Computed values

DFT (PBEsol) gives Si_{C} in MoCrCN [P-6m2] (on 1 of 8 sublattice sites) a substitution energy of 2.25 eV. revPBE gives the (0001) Hf3Sc surface [P6_3/mmc] (film thickness 10.1 Å) a density of states within about 0.2 eV of the Fermi level of 1.328 states/eV per atom. DFT (PBEsol) gives the (0001) surface of Li2MnO2 [P-3m1] (15.7 Å film) (remark: doubtful) an electron affinity of 1.30 eV. r2SCAN+D3(BJ) gives AgP2VSe6 [C2] a net moment of 0.20 μB/atom. In experiments on it, the saturation moment per atom is 0.15 μB (isothermal magnetization). PET-OMAD-S (machine-learned potential) predicts that Hf4NbC3N2 [Imm2] (remark: without LO-TO splitting) has a top optical phonon of 644 cm-1. DFT (PBE) gives InSc6YN8 [Cmmm] a computed widest gap near the Fermi level of 0.405 eV and a computed gap between filled and empty levels of 0.405 eV. r2SCAN+SOC predicts that SnGe2STe2 [Cm] (remark: doubtful: it includes the strain energy of another functional's geometry) has an energy of formation of -0.14 eV/atom. PBEsol+D3 gives Ga3SeS2 [C2/m] a mean electron mass of 0.15 m_e. r2SCAN meta-GGA predicts that NbTiO4 [Cmmm] (remark: doubtful) has a density of states within about 0.4 eV of the Fermi level of 0.459 states/eV per atom. DFT (PBE) predicts that Ta_{Nb} in bcc columbium (on 1 of 32 sublattice sites) has a density of states within about 0.4 eV of the Fermi level of 1.381 states/eV per atom. DFT-LDA predicts that the (010) GaInAl2Te3Se surface [Immm] (film thickness 8.8 Å) has a density of states within about 0.2 eV of the Fermi level of 0.438 states/eV per atom. DFT-LDA gives a (0001) film of HfTi3 (about 9 Å thick, with In for the outermost Hf) a computed band gap of 0.00 eV. PBEsol+D3(BJ) predicts that the (110) β-mercury(II) sulfide surface (film thickness 22.9 Å) has an electron affinity of 5.41 eV. r2SCAN meta-GGA gives the (010) surface of PtPdGe2 [Pmn21] (11.4 Å film) a work function of 4.74 eV. DFT (PBEsol) gives Nb3WC4 [Pm-3m] a density of 9.822 g/cm³, a mean distance to the nearest neighbour of 2.210 Å, a lattice constant a of 4.420 Å, a mean distance from Nb to its 6 nearest neighbours of 2.210 Å and a mean distance from W to its 6 nearest neighbours of 2.210 Å. DFT (PBE) gives Ti2Pb2Ca3SrO12 [P-4] (remark: doubtful) a hole mass (harmonic mean over directions) of 4.342 m_e.